Simulation summary

| Compound | Symmetry | Method | Remark | Result | measured |
|---|---|---|---|---|---|
| Pt8In2Bi | P4/mmm | PET-OMAD-S (machine-learned potential) | without LO-TO splitting | highest optical phonon frequency at Γ 185 cm^-1 | - |
| calcite-type InBO3 | - | PET-OMAD-S (machine-learned potential) | - | cell volume per atom 10.5 Å³/atom | volume 10.36 Å³/atom (296 K, diffraction) |
| Rb2N2O3S3 | Pm | GGA-PBEsol | - | calculated band gap 1.14 eV | - |
| Co2MoVP4 | P-6m2 | DFT-LDA | - | electronic density of states near the Fermi level (within about 0.2 eV) 0.431 states/eV per atom | - |
| Pd2Au3Ag | C2/m | EAM (force field) | - | cell volume per atom 16.1 Å³/atom | - |
| Sr2OCl2 | Cmmm | mBJ | - | calculated band gap 4.74 eV | - |
| K2BaSi4 | Ima2 | GGA-PBE | - | cell volume per atom 30.9 Å³/atom | - |
| Ga3AlP2As2 | R3m | TPSS | doubtful: it includes the strain energy of another functional's geometry | E_f -0.40 eV/atom | - |